BGeLiO4 (space group I-4, no. 82) | HSE06 | calculated direct band gap: 7.154 eV
Al2As2BiGa (space group Cm, no. 8) | r2SCAN | lowest Γ-point phonon frequency excluding acoustic modes (imaginary reported as negative): 57.55 cm⁻¹ | average lattice thermal conductivity at 300 K: 18.31 W/mK | directionally averaged lattice thermal conductivity at 300 K without isotope scattering: 18.44 W/mK
CuZnGe (space group F-43m) | AM05 | volume: 15.4 Å³ per atom
ordered In0.5Al0.5Te (space group I4/mcm, no. 140) | r2SCAN | lowest Γ-point phonon frequency excluding acoustic modes (imaginary reported as negative): -33.98 cm⁻¹
cubic CaO3Si perovskite (space group Pm-3m, no. 221), +1.5% biaxial strain in the (110) plane | optPBE-vdW (remark: without LO-TO splitting) | ω_max(Γ): 685 cm⁻¹
MoNbV4 (space group F-43m, no. 216) | PBEsol | lowest Γ-point phonon frequency excluding acoustic modes (imaginary reported as negative): 192.2 cm⁻¹ | electron-phonon mass enhancement parameter λ: 0.182 | electron MFP at 300 K: 11.28 nm
SSe3Te2Zr3 (space group P3m1, no. 156) | r2SCAN | mean density of states in a window of roughly ±0.2 eV centred on EF: 0.180 states/eV per atom
Ga7P5Sb2 (space group R3m, no. 160) | MS0 (remark: doubtful: it includes the strain energy of another functional's geometry) | formation energy from the elements: -0.28 eV/atom
Ag2Cl6GePb (space group R3, no. 146) | WC | formation energy from the elements: -0.93 eV/atom
NO2SrTa (space group I4cm, no. 108) | PET-OMAD-S (machine-learned potential) | volume: 13.0 Å³ per atom
ottemannite (S3Sn2) | PET-MAD-S 1.6 (machine-learned potential) | volume: 24.7 Å³ per atom [measured: volume = 23.34 Å³/atom (diffraction)]
CaH6Mg2 (space group P4/mmm, no. 123), +1.6% biaxial strain in the (110) plane | LDA (remark: without LO-TO splitting) | ω_max(Γ): 1684 cm⁻¹
AcCsSeTe (space group R3m, no. 160) | r²SCAN+D3(BJ)-ATM | calculated band-gap energy: 2.30 eV
ordered V5In0.5Ga0.5 (space group C2/m, no. 12) | TM (remark: doubtful: the cell isn't fully relaxed) | mean density of states in a window of roughly ±0.4 eV centred on EF: 0.997 states/eV per atom
Ta5Zn (space group P-62m, no. 189) | PBEsol (remark: without LO-TO splitting) | ω_max(Γ): 184 cm⁻¹
AuCaInLa (space group F-43m, no. 216) | MACE-MPA-0 (machine-learned potential) | lowest Γ-point phonon frequency excluding acoustic modes (imaginary reported as negative): 30.78 cm⁻¹
ordered Sr0.25Ca0.75AuAs (space group C2/m, no. 12) | SevenNet-l3i5 (machine-learned potential) | ΘD (elastic): 182.3 K
Al2CuPt (space group I-4m2, no. 119) | r²SCAN+rVV10 | ab-plane ρ × λ: 12.41 10⁻¹⁶ Ω m² | ρλ figure of merit for c-axis transport: 21.28 10⁻¹⁶ Ω m²
MnS4Sn (space group P2/m, no. 10) | r²SCAN+rVV10 | mean density of states in a window of roughly ±0.2 eV centred on EF: 0.045 states/eV per atom | DOS spin polarization near EF: 34.35 % | max. atomic spin moment ms: 3.205 Bohr magnetons
bcc Ba, +1.5% biaxial strain in the (001) plane | r²SCAN+D3(BJ)-ATM | calculated band-gap energy: 0.00 eV [measured: unstrained Ba (Im-3m): band gap = 0 eV (a metal, no gap)]
InTi3 (space group Pm-3m, no. 221) | r²SCAN-L | volume: 18.0 Å³ per atom
ZnGeN2 (space group I-42d), -1% biaxial strain in the (001) plane | PET-OMat-S+D3(BJ) (machine-learned potential) | volume: 11.3 Å³ per atom [measured: unstrained ZnGeN2 (Pna21): volume = 11.40 Å³/atom (diffraction)]
Ga2SiTe (space group I-42d, no. 122), -1% uniaxial strain along [001] | r2SCAN (remark: without LO-TO splitting) | ω_max(Γ): 408 cm⁻¹
VO (space group P4/nmm) | PBEsol+DMFT | largest long-lived d-shell local moment in the paramagnetic state: 0.527 Bohr magnetons | maximum instantaneous local moment of a d shell: 1.795 Bohr magnetons | quasiparticle mass renormalisation: 1.776